PBEsol run on Sc3Ga2Al3P8 (Cmm2, orthorhombic), +0.8% biaxial strain in the (001) plane finished: volume per atom = 22.3 A^3/atom
PBEsol run on Zn3PdGa3Sn2 (P-62m) finished: volume per atom = 18.5 A^3/atom
optB86b-vdW run on α-Sr2VO4 (I4/mmm, tetragonal) finished: calculated band gap Eg = 0.00 eV [measured: Sr2VO4 (I4/mmm): band gap = 0.2 eV (film, optical conductivity)]
SevenNet-0+D3(BJ) (machine-learned potential) run on dimorphite (As4S3) (Pnma) (remark: doubtful: it relaxed to a cell whose proportions differ from the given one's by over 8%) finished: volume per atom = 24.2 A^3/atom [measured: volume = 26.08 Å³/atom (diffraction)]